Zr5FeSb3 (P6_3/mcm, No. 193), iron-site cobalt (Co_Fe), 1 out of 4 | hybrid DFT (HSE06) (remark: doubtful) | substitution energy: -0.68 eV
TiIrSi (P-6m2, No. 187) | PET-MAD-S 1.6 (machine-learned potential) | isotropic shear modulus μ (Hill approximation): 76.57 GPa | isotropic Young's modulus in the Voigt–Reuss–Hill (VRH) scheme: 200.9 GPa | second-order elastic constant C11: 345.4 GPa | second-order elastic constant C12: 225.7 GPa | second-order elastic constant C13: 49.94 GPa | second-order elastic constant C33: 308.1 GPa
HfGeTe, (100) slab, roughly 10 Å in thickness, outermost Ge sites occupied by Pb | DFT (LDA) | E_vac − EF: 4.47 eV
wurtz-stannite Ag2CdSiS4, sulfur-site oxygen (O_S) (site 1 of 3), 1 out of 16 | vdW-DF2 (remark: doubtful: it includes the strain energy of another functional's geometry) | substitution energy: -1.67 eV
TaAl2 (Pnma, No. 62), tantalum-site zirconium (Zr_Ta), 1 out of 8 | r2SCAN+rVV10 | substitution energy: -0.60 eV
In4Ga4P3As5 (P3m1), S substituting for P (next to 3 Ga and 1 In), 1 in 9 | DFT-PBEsol (remark: doubtful) | net μ_spin per cell: 0.247 μ_B | maximum local spin moment: 0.016 μ_B
SrCaAgBi (F-43m, No. 216), silver-site palladium (Pd_Ag), 1 out of 8 | vdW-DF3-opt1 | calculated HOMO-LUMO energy gap ΔEHL: 0.000 eV
In4AlN3P2 (R3m, No. 160), nitrogen-site carbon (C_N) (next to 4 In), x_C = 16.7% | DFT (r2SCAN) | unit-cell parameter a: 3.663 Å | length of lattice vector c: 47.00 Å | average distance from the dopant site to its 4 nearest neighbors: 2.205 Å | change in average atomic volume: 0.658 %
Ca2Ag (Pnma, No. 62) | r2SCAN+SOC | density of states N(E) averaged over approximately EF ± 0.4 eV: 0.742 states/eV per atom
Ir5AuZn6 (Immm, No. 71) | r2SCAN+SOC | density of states N(E) averaged over approximately EF ± 0.4 eV: 0.498 states/eV per atom
alpha-Sn (Fd-3m, No. 227), ruthenium at a substitutional site (Ru_Sn), 1 out of 32 | OFR2 | density of states N(E) averaged over approximately EF ± 0.4 eV: 0.183 states/eV per atom
Au5Ag2In6Sb2 (P1, No. 1), neutral gold vacancy defect (Vac_Au) (site 4 of 5), supercell size: 30 atoms, reference: pure elements | DFT (r2SCAN) (remark: doubtful: it includes the strain energy of another functional's geometry) | energy of formation: 0.68 eV
(11-20) NiTe surface (R3m, No. 160), 5.2 Å thick film | optB88-vdW | E_vac − EF: 4.58 eV
(100) double perovskite Sr2CuOsO6 surface, 8.0 Å thick film | hybrid DFT (HSE06) | ionisation energy: 4.51 eV
BaRhIn2, (001) slab, thickness: approx. 8 Å | DFT (r2SCAN) | density of states N(E) averaged over approximately EF ± 0.2 eV: 0.479 states/eV per atom
4H-SiC, neutral silver at an interstitial site (Ag_i), supercell size: 72 atoms, reference: pure elements | DFT-PBEsol | energy of formation: 10.06 eV
Ba2Lu2O5 (C2/m, No. 12) | DFT (r2SCAN) | ΔEf: -3.36 eV/atom
In6GaAlN8 (Cm), neutral N vacancy (site 4 of 8), 32-atom cell, from the pure elements | MACE-MPA-0 (machine-learned potential) | energy of formation: 1.86 eV
(110) La2PdGa surface (P4/mmm, No. 123), 7.7 Å thick film | r2SCAN+SOC | calculated electronic band gap: 0.00 eV
Y2NiPdAs2 (Pmc2_1, No. 26) | DFT (r2SCAN) | ΔEf: -1.24 eV/atom
AuInBi (P3m1, No. 156), indium-site tin (Sn_In) (site 1 of 3), 1 out of 12 | DFT (r2SCAN) | substitution energy: 0.34 eV
PtTe2 (C2/m, No. 12), nanosheet, 1 ML | HSE06+D3(BJ) | calculated electronic band gap: 1.05 eV [lab value: PtTe2 (1T monolayer, P-3m1): band gap 0.51 eV (monolayer, film, scanning tunneling spectroscopy)]
TiMn2Ga3 (Cmmm) | DFT-PBEsol | average volume per atom: 13.7 Å³ per atom
Sc2Cu2Sn (Cmmm), (110) surface, 7.9 Å film | DFT (r2SCAN) | specific surface energy: 1.56 J m⁻²
Sc2Sn3Bi (I4_1/amd, No. 141) | hybrid DFT (HSE06) | density of states N(E) averaged over approximately EF ± 0.4 eV: 0.386 states/eV per atom
Ca2NiN2 (I4/mmm, No. 139), nickel-site palladium (Pd_Ni), 1 out of 6 | DFT-PBEsol (remark: doubtful: it relaxed to a cell whose proportions differ from the given one's by over 8%) | net μ_spin per cell: 0.206 μ_B | maximum local spin moment: 0.934 μ_B
PtTa2S4Se2, nanosheet | GAM | density of states N(E) averaged over approximately EF ± 0.4 eV: 0.139 states/eV per atom
NbCoSi (F-43m) | hybrid DFT (HSE06) | polycrystalline longitudinal sound velocity: 7.421 km s⁻¹ | polycrystalline transverse sound velocity: 4.233 km s⁻¹ | ΘD (elastic): 576.7 K
Mo3S2Se4 (Cm), sheet, 2 layers | MACE-MPA-0+D3(BJ) (machine-learned potential) | cleaving energy: 0.55 J m⁻²
Mn6Fe6Pt2CoNi (I4mm, No. 107) | DFT-PBEsol (remark: doubtful) | average volume per atom: 11.1 Å³ per atom
Sc3In2Se6 (C2/m, No. 12) | hybrid DFT (HSE06) | density of states N(E) averaged over approximately EF ± 0.4 eV: 0.228 states/eV per atom
SrPd2Sb (Pnma, No. 62) | hybrid DFT (HSE06) (remark: doubtful: it includes the strain energy of another functional's geometry) | ΔEf: -0.98 eV/atom